Calculated properties

barium copper cadmium fluoride BaCu2CdF8 (I422) by r2SCAN → atomic volume 14 Å³ per atom
RhO(OH) (Fdd2) by r2SCAN → atomic volume 8 Å³ per atom
Cr2O3F (P2_1) by r2SCAN+U → atomic volume 10 Å³ per atom
ThSCl2 (Pnma) by r2SCAN+D4 → atomic volume 24 Å³ per atom
La6NiAl2 (Immm), no spin by r2SCAN → atomic volume 31 Å³ per atom
tungsten molybdenum telluride W2MoTe6 (Cmcm) by r2SCAN+rVV10 → atomic volume 26 Å³ per atom
rubidium calcium fluoride (I4/mcm) by r2SCAN+rVV10 → atomic volume 17 Å³ per atom [measured: RbCaF3 (Pm-3m): volume 17.56 Å³/atom (diffraction)]
yttrium aluminum carbide YAlC4 (I4_1/amd) by r2SCAN → atomic volume 13 Å³ per atom
lithium magnesium silver carbide LiMgAgC4 (C2) by r2SCAN → atomic volume 15 Å³ per atom
thallium lanthanum silver telluride TlLaAg2Te4 (P4mm), spin-restricted by r2SCAN+rVV10 → atomic volume 29 Å³ per atom
Nb2Mo2O11 (C2/m) by r2SCAN → atomic volume 14 Å³ per atom
K2CuAuCl6 (P21) by r2SCAN+rVV10 → atomic volume 25 Å³ per atom
GaV(OH)6 (P1) by r2SCAN+U+rVV10 → atomic volume 7 Å³ per atom
AuIrTeBr2 (P2_1/m) by r2SCAN+rVV10 → atomic volume 28 Å³ per atom
NaSbTeSe (Cc) by HSE06+D3 → atomic volume 28 Å³ per atom
nickel germanide Ni3Ge (I4/mmm) by PBE → atomic volume 11 Å³ per atom
Y2AuZn (P4/mmm), no spin by r2SCAN → atomic volume 23 Å³ per atom
CoNbO4 (C2/m) by PBE → atomic volume 12 Å³ per atom [measured: volume 11.76 Å³/atom (diffraction)]
cadmium fluoride (P-62m) by HSE06 → atomic volume 12 Å³ per atom [measured: CdF2 (Fm-3m): volume 13.03 Å³/atom (diffraction)]
Ta-Co-Os compound TaCo2Os (P4/mmm) by r2SCAN → atomic volume 13 Å³ per atom
BaPb(BO3)2 (R-3) by r2SCAN+rVV10 → atomic volume 14 Å³ per atom
Zr-Co-Au compound Zr6CoAu (Pm-3) by r2SCAN → atomic volume 20 Å³ per atom
vanadium pentoxide (Cmm2) by r2SCAN → atomic volume 13 Å³ per atom [measured: V2O5 (Pmmn): volume 12.91 Å³/atom (diffraction)]
Li-Zr-Pt-Al compound LiZrPtAl (F-43m) by r2SCAN → atomic volume 16 Å³ per atom